- 4H-BaRuO₃: GGA-PBE volume 14 Å³/atom; vs experimental value: BaRuO3 (R-3m): volume 13.78 Å³/atom (diffraction)
- Y₂ZnPbBi in R3̄m: r²SCAN volume 27 Å³/atom
- NaLi2NbO4 in Pmn21: r²SCAN volume 12 Å³/atom
- MgPtAu₄ in Amm2: r²SCAN volume 17 Å³/atom
- Ra₂CoMoO₆ in Fm3̄m: r²SCAN+U volume 14 Å³/atom
- Li3Ni2MoO6 in C2/m: r²SCAN+U volume 9 Å³/atom
- CaAlGeH in P3m1: GGA-PBE volume 18 Å³/atom
- Al₃O₃(BO₃) in P6₃/m: HSE volume 9 Å³/atom
- marcasite-type RuTe₂: GGA-PBE volume 23 Å³/atom; vs experimental value: volume 22.66 Å³/atom (diffraction)
- Tb₆Co₂Ga in Immm: r²SCAN volume 25 Å³/atom
- La₂Th₂GeS₅ in Pmn2₁: GGA-PBE volume 25 Å³/atom
- ordered FeSe₁.₅S₀.₅ in P2₁: r²SCAN volume 15 Å³/atom
- ScAl₃CO₄ in R3m: r²SCAN volume 10 Å³/atom
- NiMnS₂ in R3m: r²SCAN+rVV10 volume 17 Å³/atom
- CsCu₃P₂ in P6₃/mmc: r²SCAN volume 26 Å³/atom
- LuIr2Be3 in P6/mmm: r²SCAN volume 13 Å³/atom
- CsBrF₆ in P6₃mc: GGA-PBE volume 38 Å³/atom; vs experimental value: CsBrF6 (R-3): volume 17.48 Å³/atom (diffraction)
- Li₅Zn₆Sc₃S₁₃ in P3m1: r²SCAN volume 18 Å³/atom
- Cs₂NiAs₂ in P2₁/c: r²SCAN volume 40 Å³/atom
- Hf₄TiN₄Cl in P3̄m1, spin-unpolarized: GGA-PBE volume 14 Å³/atom
- Co2Ga2Ge in P-4c2: r²SCAN volume 13 Å³/atom
- ZrTa₆B₄C₅ in P6̄m2: r²SCAN volume 11 Å³/atom
- Li2CoBr2Cl2 in Pm: r²SCAN+rVV10 volume 20 Å³/atom
- TiIrP in P6₃mc: r²SCAN volume 15 Å³/atom